DFT results

## HfTa₅Mo₆ (Immm, No. 71)
r2SCAN+rVV10 results
net magnetic moment μ: 0.00 μ_B/atom

## strontium peroxide (Immm, No. 71)
DFT-r2SCAN results
volume per atom: 15.2 Å³/atom
experiment: SrO2 (I4/mmm): volume = 13.76 Å³/atom (diffraction)

## Cu₂SiSe₃ (Cc, No. 9)
optB88-vdW results
volume per atom: 21.4 Å³/atom

## Zn₃Al₂Te₆ (R3, No. 146)
DFT-r2SCAN results
ion-clamped dielectric constant (r²SCAN): 7.29

## BaZn(BO3)F (P-6)
DFT-HSE06 results
calculated smallest direct gap: 6.15 eV

## MnNiAl₂ (P4/mmm, No. 123)
r2SCAN+DMFT at 600 K with a fixed double counting results
daylight transmittance of a 10 nm film of the metal from dynamical mean-field theory: 29 %
E_g from paramagnetic DMFT optics: 0.0 eV
ratio of DMFT to DFT optical spectral weight up to 0.5 eV: 63 %
DMFT absorption coefficient at 5000 nm: 26.2 per μm
5000 nm optical reflectivity within DMFT: 83 %
DMFT solar absorptance of a flat surface: 41.7 %

## Er2ZnGe4 (Amm2)
r2SCAN+rVV10 results
crystal density: 8.40 g/cm^3
E_compound − E_competing phases: 86 meV/atom
electronic DOS g(E_F): 0.28 per eV per atom

## CrMoO₄ (C2/m, No. 12)
r2SCAN+U results
maximum local magnetic moment: 2.40 μB
μ_0M: 0.00 T
ferromagnetic stabilization energy relative to the lowest competing magnetic order: -20 meV per magnetic atom

## Ta₂Ga₃Al₃ (P-4m2, No. 115)
DFT-r2SCAN results
net magnetic moment μ: 0.00 μ_B/atom

## Hf₂Ti₂C₃ (C2/m, No. 12)
DFT-r2SCAN results
crystal density: 8.91 g/cm^3
E_compound − E_competing phases: 13 meV/atom
energy of cohesion: 7.40 eV/atom
electronic DOS g(E_F): 0.34 per eV per atom

## GdZnGa₃ (Pm-3m, No. 221)
r2SCAN+rVV10 results
E_form: -0.38 eV/atom

## SrGa₄Se₇ (Pmn2₁, No. 31)
AMSET without the carriers' screening of phonons (r2SCAN's bands fitted to HSE06's, with spin-orbit coupling) results
fraction of hole scattering due to polar phonons in the pure crystal at 900 K: 86 %
AMSET peak σS² along the most favorable axis divided by σS² along the least favorable axis at equal p-type doping and 900 K: 4.2
(S²σ)_max for hole doping along the highest-PF axis (AMSET, T = 900 K): 3.1 μW/(cm K²)
electrical conductivity σ computed with AMSET for 10¹⁹ cm⁻³ hole doping at 900 K: 1 S/cm
hole drift mobility μ computed using AMSET at a carrier density of 10¹⁹ cm⁻³ and 900 K: 1 cm2/V·s